Calculated properties

Formula; Space group; Case; measured; Method; Remark; Magnetic moment per atom [μB per atom]
Hf2TiWCrN5; Imm2, #44; -; -; v2-sregTM; -; 0.18
Al4FeMn; P4/mmm, #123; -; -; r2SCAN meta-GGA; -; 0.36
(11-20)-oriented Al4Co3 surface; R3m, #160; 4.1 Å slab; -; DFT (PBEsol); -; 0.55
(100)-oriented GaNi3Pt4 surface; I4/mmm, #139; 3.8 Å slab; -; r2SCAN meta-GGA; -; 0.51
(100)-oriented Cu2NpGe2 surface; I4/mmm, #139; 8.0 Å slab; -; r2SCAN meta-GGA; -; 0.88
(0001)-oriented Au3Mn surface; P63/mmc, #194; 7.0 Å slab; -; HSE06 hybrid DFT; not the ground state; 1.19
FePt2; I41/amd; (001) surface, 11.5 Å film; -; DFT (PBEsol); -; 1.27
HgTi; P4/mmm, #123; -; -; r2SCAN meta-GGA; doubtful; 0.57
GaCuMn; P63/mmc, #194; -; -; HSE06 hybrid DFT; -; 1.33
PtNi2F8; -; (001)-cut slab, ≈8-Å-thick layer with the outermost F substituted by H, indices in the ordered crystal's lattice basis; -; HSE06 hybrid DFT; -; 0.36
Sn2VTi2S10; C2/m, #12; 2D slab, 1L nanosheet; -; r2SCAN+D3(BJ); -; 0.07
Pt3Ga; -; (101) film, about 9 Å thick, with Ni for the outermost Pt; -; r2SCAN meta-GGA; -; 0.26
L10 CoNi; P4/mmm; -; CoNi (alloy, Fm-3m): saturation moment per atom = 1.235 μB (magnetic induction); PBEsol+SOC; -; 1.14
(110)-oriented GaRh2Mn surface; Fm-3m, #225; 4.2 Å slab; -; HISS; doubtful; 1.32
AgFeAsO4; I-4; -; -; r2SCAN meta-GGA; -; 0.57
Nb4V2C3; -; (10-10) film, about 9 Å thick ({11-20} on the underlying hexagonal axes), with W for the outermost Nb; -; vdW-DF; -; 0.08